Simulation summary

Hf$_{2}$Pd$_{3}$Ag (P4mm, No. 99) was studied in HSE06, where its theoretical band-gap energy equals 0.00 eV. Cd$_{2}$MnI$_{6}$ (P-31m, No. 162) (on the lattice of Ca2MnI6) was studied in HSE06, where its theoretical band-gap energy equals 3.09 eV. GaN (P4$_{2}$/mnm, No. 136) was studied in r2SCANh, where its theoretical band-gap energy equals 3.04 eV. Measurements on GaN (P63mc) find a band gap of 3.5 eV (bulk). Within MGGAC, MgC2 (P42/mnm) is found to have a theoretical band-gap energy of 3.25 eV. Mg$_{2}$AlIn$_{3}$O$_{8}$ (R-3m, No. 166) was studied in HSE06, where its theoretical band-gap energy equals 3.79 eV. V2Fe (Fmmm) was studied in LDA, where its theoretical band-gap energy equals 0.00 eV. CaAl$_{2}$S$_{4}$ (R-3m, No. 166) (+1.5% shear strain between [1-100] and [0001]) was studied in DD-PBE0, where its theoretical band-gap energy equals 3.29 eV. Measurements on unstrained CaAl2S4 (Fddd) find a band gap of 4.63 eV (single crystal, 300 K, optical energy gap). WTiSi2C4 (P3m1) was studied in BLYP, where its theoretical band-gap energy equals 0.00 eV. Ta5Nb3 (P4/mmm) was studied in PBEsol+DMFT, where its theoretical band-gap energy equals 0.00 eV. Within r2SCAN+rVV10, BaNiF$_{6}$ (R-3m, No. 166) (+2% uniaxial strain along [1-100], other dimensions held) is found to have a theoretical band-gap energy of 2.07 eV. θ-Ni$_{2}$Si (P6$_{3}$/mmc, No. 194) was studied in PBEsol, where its theoretical band-gap energy equals 0.00 eV. Experiment gives Ni2Si (Pnma) a band gap of 0 eV (metallic, no gap). AuPS$_{2}$ (Cm, No. 8) (+0.8% uniaxial strain along [001]) was studied in DD-RSH-CAM+SOC, where its theoretical band-gap energy equals 0.97 eV. SrYSi (I4/mmm, No. 139) (on the lattice of SrYGa) was studied in HSE06, where its theoretical band-gap energy equals 0.00 eV. Within PBEsol, LaPt$_{2}$Sn (R-3m, No. 166) (on the lattice of LaPt2Ga) is found to have a theoretical band-gap energy of 0.00 eV. Within HSE06, Cu3Ga (Fm-3m) is found to have a theoretical band-gap energy of 0.00 eV. Within HSE06, Mg2ZnCdTe4 (Pm) (+1.2% biaxial strain in the (001) plane) is found to have a theoretical band-gap energy of 2.28 eV. CsC$_{2}$O$_{2}$ (C2/m, No. 12) (+1.2% uniaxial strain along [010]) was studied in N12-SX, where its theoretical band-gap energy equals 4.29 eV. Within r2SCAN, ScMnNi$_{2}$ (P4/mmm, No. 123) is found to have a theoretical band-gap energy of 0.00 eV. tetragonal SrTiO$_{3}$ (I4/mcm, No. 140) was studied in HSE06, where its theoretical band-gap energy equals 3.39 eV. In the lab, it shows a band gap of 3.25 eV (perovskite, single crystal, 8 K, time-gated photoluminescence). Al$_{2}$SiO$_{5}$ (Cmcm, No. 63) (on the lattice of Al2TiO5) was studied in PBEsol+U, where its theoretical band-gap energy equals 4.54 eV. Measurements on unstrained Al2SiO5 (Pnma) find a band gap of 9.1 eV (single crystal, XPS valence edge plus core-level electron energy loss onset). InGa5As6 (P31m) was studied in PBEsol, where its theoretical band-gap energy equals 0.19 eV. Within PBEsol+DMFT, Nb3Au (Cmmm) is found to have a theoretical band-gap energy of 0.00 eV. Experimentally, Nb3Au (phase not stated) has a band gap of 0 eV (a metal, no gap). Within LDA, In$_{2}$Al$_{2}$As$_{3}$Bi (Amm2, No. 38) is found to have a theoretical band-gap energy of 0.00 eV. Within HISS, TaNb$_{3}$Ni$_{2}$ (Amm2, No. 38) (-2.4% biaxial strain in the (100) plane, other dimensions held) is found to have a theoretical band-gap energy of 0.00 eV.